Within vdW-DF-C09, MgCdInBi [No. 47] (-0.8% uniaxial strain along [001]) is found to have a softest optical mode frequency at q = 0 (negative if unstable) of 17.12 cm-1.

BaRhGeSi₂ [No. 107] was studied in HSEsol (remark: without LO-TO splitting), where its ω_max(Γ) equals 322 cm-1.

Within DFT-PBEsol, CaSrMgMoO₆ [No. 216] is found to have a calculated E_gap of 2.1 eV.

NbW₃ [No. 123] was studied in DFT (LDA) (remark: without LO-TO splitting), where its ω_max(Γ) equals 264 cm-1.

Mo₂Cr₃Fe [No. 166] was studied in OFR2, where its formation enthalpy equals 0.1 eV/atom.

Within DFT-r2SCAN, gallium orthoniobate [No. 12] is found to have a mean atomic volume of 12 Å³/atom. When GaNbO4 (C2) is measured, the volume is 12.59 Å³/atom (diffraction).

Sr2Ag2AsPO8 [Amm2] was studied in DFT-PBEsol, where its direction-averaged optical dielectric constant equals 3.671 and its orientationally averaged refractive index in the long-wavelength limit equals 1.916.

Within mBEEF, Mg2Zn2S3Te [P3m1] is found to have a formation enthalpy of -1.0 eV/atom.

Within MACE-MPA-0+D3(BJ) (machine-learned potential), K₂Li₂SnTe₄ [No. 42] is found to have a B_0 of 21 GPa.

Be₃Hg₂ZnSe₆ [No. 156] (on the lattice of Be3Hg2ZnS6) was studied in SevenNet-l3i5+D3(BJ) (machine-learned potential), where its softest optical mode frequency at q = 0 (negative if unstable) equals -31.43 cm-1.

Sn₂GeSe₂S [No. 8] was studied in DFT-PBEsol, where its polycrystalline shear wave velocity equals 2.152 km s⁻¹ and its Debye temperature Θ_D from the average sound velocity equals 246.5 K.

quaternary Heusler MnCoNiSn [F-43m] (-1% biaxial strain in the (001) plane) was studied in DFT-r2SCAN, where its mean atomic volume equals 14 Å³/atom.